Crystal; Space group; Theory; Volume [Å³ per atom]; observed
CaMnF4; I41/amd; DFT (r2SCAN); 12.4; -
NeTl2Ca3O4; P-3m1; r2SCAN+rVV10; 17.6; -
Tl5YS4; P2/m; r2SCAN+rVV10; 28.0; -
Fe2O3; Cmc21; r2SCAN+U; 15.9; Fe2O3 (R-3c): volume = 10.06 Å³/atom (diffraction)
SrIr2Ga2; I4/mmm; DFT (r2SCAN); 19.3; -
Tl2Ag2TiS4; I-42m; r2SCAN+rVV10; 28.4; -
I; I4/mmm; r2SCAN+D3; 47.1; I (Cmce): volume = 42.63 Å³/atom (diffraction)
Li2GeTeO6; P-31c; DFT (r2SCAN); 10.4; -
Rb3CoO3(O2); P21/m; r2SCAN+U; 18.0; -
LiEuCu2P2; P-3m1; DFT (r2SCAN); 15.6; -
BNI; P21/c; rev-vdW-DF2; 19.7; -
Si7P3H13; P1; DFT (r2SCAN); 19.6; -
MnAl2Te4; I-42m; r2SCAN+rVV10; 31.2; -
Fr2CdSnPo4; Fddd; r2SCAN+rVV10; 44.8; -
gamma-Ti3O5; C2/c; DFT-PBE; 10.8; volume = 10.68 Å³/atom (300 K, diffraction)
cubic CsMnCl3; -; DFT-PBE; 27.0; CsMnCl3 (R3m): volume = 28.11 Å³/atom (diffraction)
TlCl; P63/mmc; r2SCAN+rVV10; 39.7; TlCl (Pm-3m): volume = 29.68 Å³/atom (diffraction)
TlAgTe2; I-42d; DFT (r2SCAN); 35.3; TlAgTe2 (I-4m2): volume = 29.23 Å³/atom (diffraction)
2H-BaNiO3; P63/mmc; DFT-PBE; 13.6; volume = 13.20 Å³/atom (diffraction)
LuVO3 perovskite; -; hybrid DFT (HSE06); 10.9; -
W3MoSi8; C222; DFT (r2SCAN); 13.3; -
Na2CdS2; Pccn; DFT (r2SCAN); 24.1; -
C5H4OS2; P-1; r2SCAN+D4; 12.5; -
Cs2HgNiCl6; Fm-3m; r2SCAN+rVV10; 26.2; -